Computed values

According to SevenNet-l3i5 (machine-learned potential), Hf2VRu (space group P4/mmm, No. 123) (remark: not the ground state; without LO-TO splitting) has a highest-frequency Γ mode without LO–TO splitting of 216 cm-1.

According to MACE-MPA-0 (machine-learned potential), ordered GaAs0.5Sb0.5 (space group P3m1, No. 156) (remark: without LO-TO splitting) has a highest-frequency Γ mode without LO–TO splitting of 233 cm-1.

At the DFT-PBEsol level, Ni6BSn2 (space group Fm-3m) (remark: without LO-TO splitting) shows a highest-frequency Γ mode without LO–TO splitting of 647 cm-1.

According to DFT-r2SCAN, In2AlGaN3Sb (space group Cm) (remark: without LO-TO splitting) has a highest-frequency Γ mode without LO–TO splitting of 782 cm-1.

According to rVV10, TaWSe3Te (space group P3m1, No. 156) ((0001)-plane biaxial strain: +1.5%) (remark: without LO-TO splitting) has a highest-frequency Γ mode without LO–TO splitting of 267 cm-1.

According to DFT-PBEsol, BaSrSn (space group P4/nmm, No. 129) (remark: without LO-TO splitting) has a highest-frequency Γ mode without LO–TO splitting of 136 cm-1.

As measured, unstrained In2O3 (cubic bixbyite, Ia-3) has a highest zone-centre phonon of 628 cm⁻¹ (powder, 300 K, Raman scattering). At the DFT-r2SCAN level, indium(III) oxide (space group C2/m, No. 12) (under uniaxial strain of +3% in the [100] direction) (remark: without LO-TO splitting) shows a highest-frequency Γ mode without LO–TO splitting of 633 cm-1.

Experimentally, MgO (rocksalt, Fm-3m) at ambient pressure has a highest zone-centre phonon of 401 cm⁻¹ (powder, IR absorption). At the DFT-r2SCAN level, h-MgO (space group P63/mmc) (at 4 GPa) (remark: without LO-TO splitting) shows a highest-frequency Γ mode without LO–TO splitting of 581 cm-1.

According to DFT-PBEsol, VRu2Si (space group Fm-3m, No. 225) (under an applied pressure of 7.5 GPa) (remark: not the ground state; without LO-TO splitting) has a highest-frequency Γ mode without LO–TO splitting of 320 cm-1.

According to DFT-PBEsol, La4Pd2Zn2BC (space group I4/mmm) (+2.4% uniaxial strain along [100]) (remark: without LO-TO splitting) has a highest-frequency Γ mode without LO–TO splitting of 809 cm-1.

According to DFT-HSE06, V4Ni (space group C2/m, No. 12) (remark: without LO-TO splitting) has a highest-frequency Γ mode without LO–TO splitting of 322 cm-1.

According to rVV10, phosphorus pentafluoride (space group P63/mmc, No. 194) (under an applied pressure of 0.5 GPa) (remark: without LO-TO splitting) has a highest-frequency Γ mode without LO–TO splitting of 934 cm-1.